{"compound": "tapiolite-(Mn) (MnTa₂O₆)", "method": "r²SCAN", "remark": "doubtful: it includes the strain energy of another functional's geometry", "formation energy [eV/atom]": -2.86}
{"compound": "Mo₆AgPt", "space_group": "Pm-3, cubic", "method": "WC", "density of states within about 0.2 eV of the Fermi level [states/eV per atom]": 0.795}
{"compound": "SnSiC2", "space_group": "P3m1", "method": "WC", "hole mass (harmonic mean over directions) [m_e]": 0.464}
{"compound": "AgBiF₄", "space_group": "Cmmm, orthorhombic", "method": "RPBE", "calculated band gap [eV]": 1.54}
{"compound": "cubic GeTe", "space_group": "Fm-3m, cubic", "method": "PW91", "calculated smallest direct gap [eV]": 0.385}
{"compound": "HfS3", "space_group": "P21/m", "system": "+4.5% biaxial strain in the (001) plane", "method": "SevenNet-l3i5+D3(BJ) (machine-learned potential)", "volume [Å³/atom]": 21.0}
{"compound": "Ni", "space_group": "Fm-3m, cubic", "method": "GGA-PBE", "net magnetic moment [μB/atom]": 0.59, "lab value": "saturation moment per atom = 0.606 μB (at absolute zero)"}
{"compound": "Tl2AgTiF6", "space_group": "Fm-3m", "method": "r²SCAN+rVV10", "remark": "doubtful: it includes the strain energy of another functional's geometry", "formation energy [eV/atom]": -2.46}
{"compound": "GaAlN₂", "space_group": "P3m1, trigonal", "method": "GW (G0W0 from PBE)", "calculated smallest direct gap [eV]": 3.835}
{"compound": "SrAg2Si2", "space_group": "I4/mmm", "method": "GGA-PBEsol", "lattice constant a [Å]": 4.340, "lattice constant c [Å]": 10.37, "density [g/cm³]": 6.112, "mean distance to the nearest neighbour [Å]": 2.629, "shortest distance from Ag to its first shell of neighbours [Å]": 2.596, "longest distance from Ag to its first shell of neighbours [Å]": 2.596, "lab value": "a = 4.38, c = 10.48 Å, density = 5.94 g/cm³ (ThCr2Si2 type, X-ray density, X-ray diffraction)"}
{"compound": "2H-WSe2", "space_group": "P63/mmc", "method": "GFN1-xTB (tight binding)", "elastic constant C33 [GPa]": 77.24, "elastic constant C44 [GPa]": 17.51, "Poisson's ratio (Hill average)": 0.207, "lab value": "WSe2 (2H, P63/mmc): C33 = 52.1 GPa (few layers, 300 K, Raman spectroscopy with linear chain analysis), C44 = 18.6 GPa (few layers, 300 K, Raman spectroscopy with linear chain analysis)"}
{"compound": "Mg₃ZnO₄", "space_group": "Cmmm, orthorhombic", "method": "optB86b-vdW", "formation energy [eV/atom]": -2.61}
{"compound": "Cu₆STe₅", "space_group": "Pmm2, orthorhombic", "system": "+1.5% (001) biaxial strain", "method": "LDA", "remark": "doubtful: it includes the strain energy of another functional's geometry", "energy relative to the unstrained cell [meV/atom]": 4.979}
{"compound": "ScInN2", "space_group": "C2/m", "system": "+1.6% uniaxial strain along [001]", "method": "GGA-PBE", "lattice constant a [Å]": 16.86, "lattice constant b [Å]": 3.251, "lattice constant c [Å]": 5.746, "density [g/cm³]": 6.274, "mean distance to the nearest neighbour [Å]": 2.280, "shortest distance from Sc to its first shell of neighbours [Å]": 2.242}
{"compound": "Ba₃Ti₂ZrO₉", "space_group": "Cmmm, orthorhombic", "method": "MACE-MPA-0 (machine-learned potential)", "volume [Å³/atom]": 13.9}
{"compound": "In2GaAlN4", "space_group": "I-4", "method": "r²SCAN", "mean electron effective mass [m_e]": 0.15}
{"compound": "Ta₂NbRu₃", "space_group": "P4/mmm, tetragonal", "system": "-2% (001) biaxial strain", "method": "GGA-PBE", "density of states within about 0.2 eV of the Fermi level [states/eV per atom]": 0.847, "energy relative to the unstrained cell [meV/atom]": 14.46, "mean in-plane stress, positive in tension [GPa]": -6.505}
{"compound": "CrSnTe₃", "system": "sheet", "method": "RPBE", "largest spin moment on one atom [μB]": 2.827}
{"compound": "hexagonal GaS", "method": "GW (G0W0 from PBEsol)", "calculated smallest direct gap [eV]": 2.728, "lab value": "smallest direct gap = 2.8 eV (298 K, approximate one-photon absorption edge)"}
{"compound": "wurtzite CuI", "space_group": "P63mc", "method": "GFN1-xTB (tight binding)", "bulk modulus [GPa]": 53, "lab value": "CuI (F-43m): bulk modulus = 36.6 GPa (powder, high-pressure neutron diffraction)"}
{"compound": "HfZr₂TiO₈", "space_group": "Pm, monoclinic", "system": "(100) biaxial strain, ε∥ = -2.25%, ε⊥ = 0", "method": "PET-OMat-S+D3(BJ) (machine-learned potential)", "energy relative to the unstrained cell [meV/atom]": 15.66, "mean in-plane stress, positive in tension [GPa]": -10.41}
{"compound": "Mg4SnZnO6", "space_group": "P2/m", "method": "mBJ", "mean electron effective mass [m_e]": 0.60}
{"compound": "OsRuAs₄", "space_group": "P2/m, monoclinic", "method": "GGA-PBE", "formation energy [eV/atom]": -0.29}
{"compound": "CoCu", "space_group": "R-3m, rhombohedral", "method": "GGA-PBEsol", "density of states within about 0.2 eV of the Fermi level [states/eV per atom]": 0.981, "mean Fermi velocity [10⁵ m/s]": 3.419, "spin polarisation near the Fermi level [%]": -64.80, "largest spin moment on one atom [μB]": 1.541, "energy relative to the Cmmm structure [meV/atom]": -55.95}